At the DFT-HSE06 level, Rb2SbBrCl4 [Cm, No. 8] shows a calculated smallest direct gap of 4.18 eV.
At the DFT-r2SCAN level, NaCdTl [Cmcm, No. 63] shows a net magnetization of 0.0 μB per atom.
At the r2SCAN+rVV10 level, Hg2P2Se6 [R-3, No. 148] shows a V/N of 25 Å^3/atom. Experiment gives Hg2P2Se6 (C2/c) a volume of 25.06 Å³/atom (diffraction).
According to r2SCAN+rVV10, La2CuAuSe4 [P21212, No. 18] has a calculated bandgap of 1.3 eV.
According to DFT-HSE06, BaHgO2 [P6322, No. 182] has a calculated smallest direct gap of 3.89 eV and a calculated band gap including spin-orbit coupling of 3.72 eV.
At the r2SCAN+rVV10 level, Sn5Sb2Se8 [P-3m1, No. 164] shows a net magnetization of 0.0 μB per atom.
At the r2SCAN+rVV10 level, RbMn4AsSe3 [I4mm, No. 107] shows a calculated bandgap of 0.0 eV.
According to DFT-r2SCAN, RbNb2O4 [Cmc21, No. 36] has a crystal density of 5.18 g/cc, an E_compound − E_competing phases of 22 meV/atom, an E_coh of 6.14 eV/atom and a N(EF) of 0.47 per eV per atom.